DFT-r2SCAN predicts that TiNi4H in #65 has a shear modulus of 99 GPa and a Young modulus of 257 GPa.

DFT-r2SCAN predicts that SrNi4P12 in #204 has a bulk modulus B0 of 122 GPa.

DFT-r2SCAN gives SiB4O8 in #31 a formation energy from the elements of -2.57 eV atom⁻¹.

DFT-HSE06 predicts that Ga3O3N in #176 has a total magnetic moment per atom of 0.00 μB per atom.

DFT-HSE06 gives PtSnS in #29 (temperature: 300) a lattice thermal cond. κ_latt ∥ c (T = 300 K, HSE06, Boltzmann eq.) of 19.06 W/mK.

r2SCAN+rVV10 predicts that the Bi2Sb (11-22) surface in #164 has a vacuum work function of 4.23 eV.

DFT-HSE06 predicts that SrMg2N2 in #194 has a volume of 14.2 A^3/atom.

the Boltzmann equation for a metal (r2SCAN, scaled by Ziman's formula, with PBEsol's spin-orbit correction) predicts that HfTiC2 in #166 has an electrical resistivity due to phonon scattering at 77 K in the Ziman approximation, using r2SCAN with any correction for spin-orbit interaction of 0.83 μΩ cm.

DFT-r2SCAN predicts that Sc2Ti3B10 in #191 has a shear modulus of 245 GPa and a Young modulus of 544 GPa.

DFT-r2SCAN gives CsHf4Zr6As8Te4 in #10 a total magnetic moment per atom of 0.00 μB per atom.

DFT-PBEsol gives Pt5Si3 in Amm2 a bulk modulus B0 of 203 GPa.

r2SCAN+rVV10 predicts that Mo8BS16Br3 in #155 has a ρ of 4.50 g/cm3, an energy above the convex hull of competing phases of 10 meV/atom and a cohesion energy of 4.78 eV atom⁻¹.

DFT-r2SCAN predicts that Ba3Ir2O9 in #194 has a formation energy from the elements of -1.88 eV atom⁻¹.

DFT-r2SCAN predicts that Re7Ir in P-3m1 has a total magnetic moment per atom of 0.00 μB per atom.

r2SCAN+rVV10 predicts that Na5InP6O18 in #1 has a computed lowest direct bandgap of 4.03 eV.

DFT-r2SCAN gives the (20-25) surface of AlCl3 in R-3c (remark: perhaps lowered by a distortion) a surface formation energy of 0.14 J/m².

DFT-r2SCAN gives BiOF in Pnma a volume of 16.2 A^3/atom. In experiments on BiOF (P4/nmm), the volume is 14.66 Å³/atom (diffraction).

DFT-r2SCAN gives Hf2TiB6 in P6/mmm a bulk modulus B0 of 257 GPa.

HSEsol predicts that CuScSe2 in #156 has a total magnetic moment per atom of 0.00 μB per atom.

DFT-r2SCAN gives the Ta3Nb3V2Ir8Ge8 (103) surface in #25 (remark: may be polar) a surface formation energy of 2.26 J/m².

DFT-r2SCAN gives the (10-12) surface of Sc2ReTc3 in P63/mmc a surface formation energy of 2.48 J/m².

DFT-HSE06 predicts that Ba12Hf6Zr5TiO36 in #12 has a computed band-gap energy of 4.39 eV.

DFT-r2SCAN gives MoAlGe2 in #136 a formation energy from the elements of 0.01 eV atom⁻¹.

DFT-r2SCAN predicts that Mg2HfIr2Cu in #123 has a phonon-limited resistivity at room temperature along the most conductive direction (r2SCAN) of 6.64 μΩ cm, a resistivity ratio of the least conductive to the most conductive direction at the r2SCAN level of 2.05, a r2SCAN electron-phonon resistivity at 77 K in the Ziman approximation of 1.83 μΩ cm, a phonon-limited temperature coefficient of resistivity α (r2SCAN, 300 K) of 0.357 % per K, a τ_Drude (300 K, r2SCAN) of 23.0 fs and a r2SCAN plasma frequency of 4.59 eV.